Calculated properties

Crystal, Space group, Case, Theory, Remark, Result, measured
monoclinic K2ScSbS4, "P2/m, no. 10", -, PBEsol, -, transverse sound velocity vt of the polycrystalline aggregate 3.025 km/s; θD from elastic constants 347.2 K, -
MnRu2Bi, Fm-3m, on the lattice of MnRu2Sb, HISS, -, DOS near EF (about ±0.2 eV) 0.244 states/eV per atom; degree of spin polarisation around EF 43.32 %; highest spin magnetic moment among all atomic sites 4.252 Bohr magnetons, -
YLuO3, Pnma, +3% biaxial strain in the (001) plane, PBEsol, -, elastic strain energy 19.82 meV/atom; half-trace of the in-plane stress tensor (compression negative) 7.670 GPa, -
Zr4NiSn, I422, -, PBEsol, without LO-TO splitting, highest Γ-point phonon frequency 261 cm-1, -
tetragonal AgAlSiS4, "I-4, no. 82", "+1% biaxial strain parallel to (001), zero out-of-plane strain", MACE-MPA-0 (machine-learned potential), -, elastic strain energy 1.117 meV/atom; half-trace of the in-plane stress tensor (compression negative) 0.778 GPa, -
tetragonal Cu2CoI4, "I-42m, no. 121", -, PBEsol+DMFT, -, calculated E_gap 2.92 eV, -
tetragonal TiCuAg, "I4mm, no. 107", -, HSE06, -, bulk modulus K 122 GPa, -
Sn2GeSi, P-4m2, -, r2SCAN, doubtful: the gap is so narrow that the bands may be inverted, harmonic average of the effective mass of holes over crystal directions 0.043 mₑ, -
orthorhombic Sr4Au4AsP3, "Imm2, no. 44", -, PBEsol, -, bulk modulus K 46 GPa, -
CaRhZn2, R3m, -, r2SCAN, -, intrinsic resistivity at 300 K 28.2 uOhm cm, -
tetragonal Ti2WCu, "P4/mmm, no. 123", -, PET-OMat-S (machine-learned potential), -, G_VRH 44.77 GPa; isotropic Young's modulus in the Voigt–Reuss–Hill (VRH) scheme 121.6 GPa; elastic stiffness coefficient c11 202.8 GPa; elastic stiffness coefficient c12 142.4 GPa; elastic stiffness coefficient c13 101.4 GPa; elastic stiffness coefficient c33 195.9 GPa, -
Ag3PS4, P-43m, -, BLYP, -, enthalpy of formation -0.15 eV atom⁻¹, -
CdPt5Sb, P4/mmm, -, r2SCAN+D3(BJ)-ATM, -, enthalpy of formation -0.32 eV atom⁻¹, -
tetragonal AgAl4Si, "P4/mmm, no. 123", -, r2SCAN+rVV10, -, enthalpy of formation 0.08 eV atom⁻¹, -
tetragonal CaIr2SiP, "I4mm, no. 107", -, PET-OMat-S (machine-learned potential), -, bulk modulus K 148 GPa, -
monoclinic Sr2Zn2In2Al3Ga, "C2, no. 5", -, PBEsol, -, cell volume per atom 22.0 Å3/atom, -
monoclinic In3AlN3Sb, "Cm, no. 8", -, PBEsol, -, θD from elastic constants 323.0 K, -
tetragonal NbSiP, "P4/nmm, no. 129", strained +1.5% in shear between [001] and [110], HSE06, -, lowest zone-center optical phonon frequency (negative if imaginary) 119.3 cm-1, -
SrGaAlS4, P4/nbm, -, DD-r2SCANH, -, calculated E_gap 4.55 eV, -
CdI2-type germanium ditelluride, -, -, MACE-MPA-0 (machine-learned potential), doubtful: it includes the strain energy of another functional's geometry, enthalpy of formation 0.01 eV atom⁻¹, -
KGeSb, R3m, -, HSE06, -, calculated E_gap 0.79 eV, -
Co7In, Fm-3m, on the lattice of Rh7In, r2SCAN, without LO-TO splitting, highest Γ-point phonon frequency 232 cm-1, -
hexagonal Hf4RuAlC2, "P-6m2, no. 187", -, PET-OMat-S (machine-learned potential), -, cell volume per atom 16.0 Å3/atom, -
InGa2AlSb4, I-4, -, SOGGA, -, lowest zone-center optical phonon frequency (negative if imaginary) 44.34 cm-1, -
tetragonal TiTaRu4Al2, "P4/mmm, no. 123", -, PET-OMAD-S (machine-learned potential), -, enthalpy of formation -0.76 eV atom⁻¹, -
orthorhombic trilithium antimonide (Li3Sb), "Immm, no. 71", -, PBEsol, doubtful, average electron effective mass 0.37 mₑ, -
tetragonal KN3, I4/mcm, -2% uniaxial strain along [100], PET-OMAD-S (machine-learned potential), -, cell volume per atom 16.0 Å3/atom, unstrained KN3 (I4/mcm): volume 16.62 Å³/atom (diffraction)
monoclinic RbTlCuAuI4, "C2, no. 5", "uniaxially strained by +1% along [100], zero transverse strain", r2SCAN, without LO-TO splitting, highest Γ-point phonon frequency 243 cm-1, -
LiZrBi, P4/nmm, -, PBEsol, -, enthalpy of formation -0.34 eV atom⁻¹, -
MgLuScIn, F-43m, -, SG4, -, elastic stiffness coefficient c44 66.39 GPa; Voigt-Reuss-Hill Poisson ratio ν_VRH 0.281, -
TaNbW2Mo8, P-1, -, vdW-DF2, -, cell volume per atom 17.2 Å3/atom, -
Sr4S2BrCl3, Cm, -, r2SCAN, -, average distance from the S site to its 6 nearest neighbors 3.059 Å, -